First-principles data

When ZnSiAs2 (I-42d) is measured, the density is 4.72 g/cm³ (chalcopyrite, 298 K, X-ray).
Q: What does DFT-r2SCAN give for chalcopyrite ZnSiAs2 in I-42d?
A: The D_calc is 4.71 g/cc, the signed distance to the hull of all other phases (positive above) is -106 meV per atom and the cohesive energy (E_coh) is 3.25 eV per atom.

Task: estimate the optB86b-vdW result for Sr3Ir in #62.
Answer: D_calc 5.54 g/cc, signed distance to the hull of all other phases (positive above) 4 meV per atom and density of states at the Fermi energy 0.59 per eV per atom

Q: What does DFT-r2SCAN give for MgAg8Cd3In4 in Pm-3m?
A: The D_calc is 9.12 g/cc, the signed distance to the hull of all other phases (positive above) is 31 meV per atom, the cohesive energy (E_coh) is 2.40 eV per atom and the density of states at the Fermi energy is 0.20 per eV per atom.

Q: What does DFT-r2SCAN give for SmTiGe in I4/mmm (no spin)?
A: The D_calc is 6.85 g/cc and the density of states at the Fermi energy is 1.383 per eV per atom.

Experiment gives Sm2Zr2O7 (Fd-3m) a density of 6490 kg/m³.
Q: What does DFT-r2SCAN give for Sm2Zr2O7 in #227?
A: The D_calc is 6.59 g/cc and the signed distance to the hull of all other phases (positive above) is -2 meV per atom.

Task: estimate the r²SCAN+rVV10 result for AgCuZnGeTe4 in #82.
Answer: D_calc 5.99 g/cc, signed distance to the hull of all other phases (positive above) 24 meV per atom and cohesive energy (E_coh) 3.04 eV per atom

Task: estimate the DFT-r2SCAN result for Zn5SeS4 in #82.
Answer: D_calc 4.40 g/cc, signed distance to the hull of all other phases (positive above) 4 meV per atom and cohesive energy (E_coh) 3.12 eV per atom

Task: estimate the DFT-r2SCAN result for Cu2CdGeTeSe3 in #8.
Answer: D_calc 5.76 g/cc, signed distance to the hull of all other phases (positive above) 17 meV per atom and cohesive energy (E_coh) 3.18 eV per atom

Experiment gives Ni2HfSn (Fm-3m) a density of 11.35 g/cm³ (AlCu2Mn type, powder, X-ray density).
Q: What does DFT-r2SCAN give for full-Heusler Ni2HfSn in Fm-3m?
A: The D_calc is 11.40 g/cc, the signed distance to the hull of all other phases (positive above) is 71 meV per atom, the cohesive energy (E_coh) is 5.21 eV per atom and the density of states at the Fermi energy is 0.47 per eV per atom.

Task: estimate the DFT-r2SCAN result for Y4Te2Se in #166.
Answer: D_calc 5.64 g/cc, signed distance to the hull of all other phases (positive above) 62 meV per atom, cohesive energy (E_coh) 4.79 eV per atom and density of states at the Fermi energy 0.67 per eV per atom

Task: estimate the r²SCAN+rVV10 result for Bi3Te2S2 in #12.
Answer: D_calc 6.99 g/cc, signed distance to the hull of all other phases (positive above) 146 meV per atom, cohesive energy (E_coh) 2.89 eV per atom and density of states at the Fermi energy 0.44 per eV per atom

Q: What does DFT-r2SCAN give for Sc3RuC4 in #71?
A: The D_calc is 5.12 g/cc, the signed distance to the hull of all other phases (positive above) is -93 meV per atom, the cohesive energy (E_coh) is 6.69 eV per atom and the density of states at the Fermi energy is 0.32 per eV per atom.

Task: estimate the r²SCAN+rVV10 result for Cd(C4H3O2N2)Cl·H2O in P21/c.
Answer: D_calc 2.61 g/cc, signed distance to the hull of all other phases (positive above) 164 meV per atom and cohesive energy (E_coh) 4.58 eV per atom

Measurements on Si (Ia-3) find a density of 2.559 g/cm³ (Si-III (gamma), cubic, metastable, after pressure release). Measurements on Si (Fd-3m) find a cohesive energy of 4.68 eV per atom (with the zero-point energy taken out).
Q: What does DFT-r2SCAN give for Si-III?
A: The D_calc is 2.54 g/cc, the signed distance to the hull of all other phases (positive above) is 186 meV per atom, the cohesive energy (E_coh) is 4.48 eV per atom and the density of states at the Fermi energy is 0.04 per eV per atom.

Task: estimate the DFT-r2SCAN result for Ag3O4 in P21/c.
Answer: D_calc 7.03 g/cc, signed distance to the hull of all other phases (positive above) 42 meV per atom, cohesive energy (E_coh) 2.93 eV per atom and density of states at the Fermi energy 0.38 per eV per atom

Q: What does DFT-r2SCAN give for Ti36N in #164 (ISPIN = 1)?
A: The D_calc is 4.60 g/cc, the cohesive energy (E_coh) is 4.79 eV per atom and the density of states at the Fermi energy is 0.751 per eV per atom.